Formula	Symmetry	Method	Result	observed
intermetallic Li2Pt7Pd7	C2	DFT-PBEsol	cell volume per atom 14 Å³/atom	-
trigonal tellurium	P3_121	DFT-PBEsol	cell volume per atom 32 Å³/atom	volume = 33.94 Å³/atom (diffraction)
Ga4B3P7	Cm	DFT (LDA)	calculated smallest direct gap 0.633 eV	-
Zn2GeSiN4	Pc	PET-OMat-S (machine-learned potential)	heat of formation -0.5 eV atom⁻¹	-